Simulation summary

According to DFT-PBE, MgPbSSe (R3m) (-0.8% biaxial strain in the (11-20) plane) has a hole mass (harmonic mean over directions) of 0.293 m_e, an energy relative to the unstrained cell of 1.012 meV/atom and a mean in-plane stress, positive in tension of -0.828 GPa. According to DFT-PBE, ordered Ga<sub>0.8</sub>Al<sub>0.2</sub>As<sub>0.2</sub>P<sub>0.2</sub>Sb<sub>0.6</sub> (P1, #1) (P1 order with 80% unlike pairs) has a lattice constant a of 7.302 Å, a lattice constant b of 8.460 Å, a lattice constant c of 9.441 Å, a density of 4.846 g/cm³ and a mean distance to the nearest neighbour of 2.527 Å. Measurements on AgTaO3 (perovskite type) find a density of 9.244 g/cm³ (X-ray cell volume). At the DFT-r2SCAN level, defect pyrochlore AgTaO<sub>3</sub> shows a lattice constant a of 10.42 Å, a density of 7.916 g/cm³, a mean distance to the nearest neighbour of 2.107 Å, a shortest distance from O to its first shell of neighbours of 1.973 Å and a longest distance from O to its first shell of neighbours of 1.973 Å. According to DFT-r2SCAN, ZnCdIn4Se8 (C2) has a mean electron mass of 0.15 electron masses. At the MACE-MPA-0 (machine-learned potential) level, TiWGe (P-62m) (-0.5% biaxial strain in the (11-20) plane) shows an energy relative to the unstrained cell of 0.708 meV/atom and a mean in-plane stress, positive in tension of -1.448 GPa. Measurements on Mg2Ge (Fm-3m) find a shear modulus of 46.9 GPa (single crystal, isotropic average of measured single-crystal elastic constants), a C11 of 118 GPa (single crystal, 298 K, adiabatic), a C12 of 23 GPa (single crystal, 298 K, adiabatic) and a C44 of 46.5 GPa (sound velocities). At the DFT-r2SCAN level, antifluorite Mg<sub>2</sub>Ge (Fm-3m, #225) shows a shear modulus (Hill average) of 49.03 GPa, a Young's modulus (Hill average) of 114.1 GPa, an elastic constant C11 of 124.2 GPa, an elastic constant C12 of 22.82 GPa and an elastic constant C44 of 47.95 GPa. According to DFT-PBE, NbIr3 (Pm-3m) has a bulk modulus of 318 GPa. As measured, NaNO2 (Imm2) has an optical gap of 3.22 eV (77 K, optical absorption onset). At the WC level, NaNO2 (Imm2) shows a calculated band gap of 2.4 eV. At the DFT-r2SCAN level, Co2Cu (P-3m1) shows a density of states within about 0.2 eV of the Fermi level of 0.528 states/eV per atom, a mean Fermi velocity of 4.993 10⁵ m/s, a spin polarisation near the Fermi level of -50.41 % and a largest spin moment on one atom of 1.796 μB. According to MACE-MPA-0 (machine-learned potential), Hf2ZrTiO8 (P-42m) (-3% uniaxial strain along [110], other dimensions held) has an energy relative to the unstrained cell of 8.454 meV/atom and a uniaxial stress, positive in tension of -8.425 GPa. At the PBE+D3(BJ) level, HfPtSe<sub>4</sub> (P2/m, #10) (+0.5% uniaxial strain along [001]) shows a volume of 22 Å³ per atom. Measurements on InN (P63mc) find a volume of 15.39 Å³/atom (diffraction). According to DFT (LDA), B1 InN has a volume of 12 Å³ per atom. According to DFT-r2SCAN, Pb3ZrTi2O9 (Pmm2) (+2% biaxial strain in the (001) plane, other dimensions held) has a calculated band gap of 2.5 eV. According to PBE+D3(BJ), ordered TiNCl0.5Br0.5 (Pmm2) has a lattice constant a of 3.298 Å, a lattice constant b of 3.929 Å, a lattice constant c of 8.006 Å, a density of 3.828 g/cm³ and a mean distance to the nearest neighbour of 2.174 Å. According to SCAN, MnS<sub>2</sub> (Pa-3, #205) has a net moment of 0.3 μB per atom. According to DFT-PBE, ScInAl<sub>2</sub>O<sub>6</sub> (R3, #146) has a mean electron mass of 0.42 electron masses.